DFT results

M05 run on monoclinic Ba2LaTaO6 (C2/m) finished: calculated smallest direct gap = 6.354 eV
DD-RSH-CAM run on rhombohedral ZrTeHBr (R3m) finished: calculated smallest direct gap = 2.543 eV
DFT-LDA run on Ba3Sc4O9 (R-3), +3% biaxial strain in the (11-20) plane finished: calculated smallest direct gap = 3.319 eV
HISS run on orthorhombic HfO2 (Pbca) finished: calculated smallest direct gap = 6.914 eV [measured: HfO2 (monoclinic, P21/c): smallest direct gap = 5.61 eV (powder, 300 K, diffuse reflectance)]
HSE06 hybrid DFT run on Cd3SSe2 (I-4m2) finished: calculated smallest direct gap = 1.628 eV
TPSSh run on monoclinic Ag2Zn2TeO6 (C2/m), 4 GPa finished: calculated smallest direct gap = 1.668 eV
r2SCAN+D3(BJ)-ATM run on InSbSe3 (Cmc21) finished: calculated smallest direct gap = 1.148 eV [measured: InSbSe3 (Pnma): band gap = 0.92 eV (optical measurement)]
HSE06 hybrid DFT run on rhombohedral Cd5S3Se2 (R-3m) (remark: doubtful) finished: calculated smallest direct gap = 1.071 eV
HSE06 hybrid DFT run on monoclinic Mg2PbHg3Se3Te3 (Cm) finished: calculated smallest direct gap = 1.250 eV
HSE06 hybrid DFT run on PbSnSSe (R3m) finished: calculated smallest direct gap = 0.415 eV
B3LYP run on AlN, strained +3.38% in shear between [0001] and [11-20] finished: calculated smallest direct gap = 6.165 eV [measured: unstrained AlN (adamantine, P63mc): band gap = 6.2 eV (300 K)]
HSE06 hybrid DFT run on monoclinic LaCuSnS3 (P21/m) finished: calculated smallest direct gap = 2.233 eV
r2SCAN meta-GGA run on Cs2KOCl (P4/mmm) finished: calculated smallest direct gap = 0.839 eV
DD-r2SCANH run on rhombohedral CsGeH3 (R3m) finished: calculated smallest direct gap = 3.053 eV
DD-RSH-CAM run on monoclinic GaAl3As3Sb (Cm), (100) biaxial strain, ε = -1% finished: calculated smallest direct gap = 1.699 eV
HSE06 hybrid DFT run on cubic Rb2PdH6 (Fm-3m) finished: calculated smallest direct gap = 4.512 eV
HSE06 hybrid DFT run on monoclinic InAlBP3 (Cm), +1.2% strain applied along the [010] axis finished: calculated smallest direct gap = 1.453 eV
DD-RSH-CAM run on tetragonal Li2CdI4 (P-42m) finished: calculated smallest direct gap = 4.932 eV
HISS run on trigonal Mg2Hg2SSe3 (P3m1), (10-10) biaxial strain, ε = -3% finished: calculated smallest direct gap = 1.276 eV, strain energy = 11.81 meV/atom, average in-plane stress (σxx + σyy)/2 (tensile > 0) = -2.357 GPa
r2SCAN meta-GGA run on hexagonal MgZnO2 (P-6m2), +3% biaxial strain in (10-10), no Poisson relaxation finished: calculated smallest direct gap = 2.295 eV [measured: MgZnO2 (alloy, P63mc): band gap = 4.5 eV (film)]
DFT (PBEsol) run on LiCa2AgBr6 (R3) finished: calculated smallest direct gap = 3.184 eV
DFT (PBEsol) run on cubic MgHfIrIn (F-43m) finished: calculated smallest direct gap = 1.209 eV
HSE06 hybrid DFT run on trigonal SrCoO6Br (P312), +1% strain along the [0001] axis, no transverse cell relaxation finished: calculated smallest direct gap = 3.102 eV
HSE06 hybrid DFT run on LaRhF6 (R-3) finished: calculated smallest direct gap = 4.547 eV